Computed values

formula & symmetry & system & measured & theory & remark & mean atomic volume [Å³/atom] \\
\hline
SnSe & P2$_1$/m & - & SnSe (Fm-3m): volume = 27.27 Å³/atom (diffraction) & LDA & doubtful & 24.8 \\
Ag$_2$HgSnS$_2$TeSe & Cm & - & - & MACE-MPA-0+D3(BJ) (machine-learned potential) & - & 27.2 \\
NbNi$_5$ & Cmmm & - & - & r²SCAN+rVV10 & - & 11.4 \\
NaLaVO4 & P4/nmm & -1.5% uniaxial strain along [001] & - & HSE12 & not the ground state & 12.6 \\
Ga$_2$Te$_5$ & I4/m & uniaxially strained by +0.75% along [100] & - & PBEsol & - & 30.1 \\
Sc3GeS2 & P-3m1 & - & - & r²SCAN+D3(BJ)-ATM+SOC & - & 18.7 \\
Li$_2$O & P4$_2$/mnm & (001) biaxial strain, ε = +2% & unstrained Li2O (Fm-3m): volume = 8.23 Å³/atom (diffraction) & LDA & - & 9.3 \\
CaAl2Ga4 & I4/mmm & - & - & BEEF-vdW & - & 19.6 \\
antiperovskite Ca$_3$SnO & - & - & volume = 22.59 Å³/atom (diffraction) & r²SCAN & - & 22.4 \\
SrPdSb & P$\bar{6}$m2 & uniaxially strained by +3% along [1$\bar{1}$00] & - & rev-vdW-DF2 & - & 27.5 \\
GaAl$_2$P$_3$ & Imm2 & - & - & PET-OMAD-S (machine-learned potential) & - & 20.4 \\
LaPd$_5$Sn$_2$ & I4/mmm & - & - & GAM & - & 19.3 \\
MoNiAl$_2$ & Fm$\bar{3}$m & (001) biaxial strain, ε = +3% & - & r²SCAN & - & 13.8 \\
wurtzite GaN & P63mc & - & volume = 11.52 Å³/atom (diffraction) & TM & - & 11.4 \\
CuAu2Zn3 & P4/mmm & - & - & r²SCAN & - & 14.6 \\
LaTeO$_3$F & P$\bar{1}$ & - & - & PBEsol & - & 19.3 \\